Task: estimate the HSE06 result for MgZn3STe3 [Amm2, no. 38] (uniaxial [100] strain of +1%).
Answer: lattice constant a 4.316 Å, cell parameter along the b axis 8.555 Å, c 12.04 Å, mass per unit volume 4.745 g/cm^3, ⟨dNN⟩ 2.561 Å and shortest Zn nearest-neighbour distance 2.425 Å

When C6H7FO3 (P1) is measured, a = 5.172, b = 5.281, c = 6.082 Å (150 K, X-ray diffraction, on the paper's own axes).
Q: What does HSE06+D3 give for C6H7FO3 [P1, no. 1] (1 GPa)?
A: The lattice constant a is 5.049 Å, the cell parameter along the b axis is 5.137 Å, the c is 5.954 Å, the mass per unit volume is 1.823 g/cm^3, the ⟨dNN⟩ is 1.163 Å and the shortest C nearest-neighbour distance is 1.084 Å.

Experimentally, unstrained Ti3AlN (cubic antiperovskite, Pm-3m) has a = 4.11 Å.
Q: What does r²SCAN give for inverse perovskite Ti3AlN (+3% isotropic strain within the (111) plane)?
A: The lattice constant a is 4.160 Å, the mass per unit volume is 4.268 g/cm^3, the ⟨dNN⟩ is 2.241 Å, the shortest N nearest-neighbour distance is 2.080 Å, the longest N bond length in the first coordination shell is 2.080 Å and the ε⊥ (normal to the (111) plane) is -2.961 %.

Q: What does r²SCAN give for In4Al3NAs6 [R3m, no. 160] (+4.5% isotropic strain within the (0001) plane)?
A: The lattice constant a is 4.260 Å, the c is 68.58 Å, the mass per unit volume is 4.640 g/cm^3, the ⟨dNN⟩ is 2.467 Å, the shortest As nearest-neighbour distance is 2.441 Å and the longest As bond length in the first coordination shell is 2.657 Å.

Task: estimate the r²SCAN result for WSiO4 [I41md, no. 109] (chemically ordered, Imm2).
Answer: lattice constant a 6.121 Å, c 6.057 Å, mass per unit volume 8.076 g/cm^3 and ⟨dNN⟩ 1.788 Å

Q: What does PBEsol give for Y2FeC2 [C2/m, no. 12] (FM state)?
A: The lattice constant a is 10.76 Å, the cell parameter along the b axis is 4.973 Å, the c is 6.609 Å, the mass per unit volume is 5.678 g/cm^3, the ⟨dNN⟩ is 2.063 Å and the ∠(a, c) of the conventional cell is 121.5 degrees.

Task: estimate the PBEsol result for FeNi3B4 [Pmm2].
Answer: lattice constant a 2.870 Å, cell parameter along the b axis 2.978 Å, c 7.307 Å, mass per unit volume 7.318 g/cm^3 and ⟨dNN⟩ 1.944 Å

As measured, unstrained UCuAs2 (tetragonal, P4/nmm) has a density of 10.04 g/cm³.
Q: What does PBEsol give for UCuAs2 [P4/nmm] (+1.5% biaxial strain in the (001) plane)?
A: The lattice constant a is 3.964 Å, the c is 9.150 Å, the mass per unit volume is 10.43 g/cm^3, the ⟨dNN⟩ is 2.689 Å, the shortest As nearest-neighbour distance is 2.511 Å and the longest As bond length in the first coordination shell is 2.945 Å.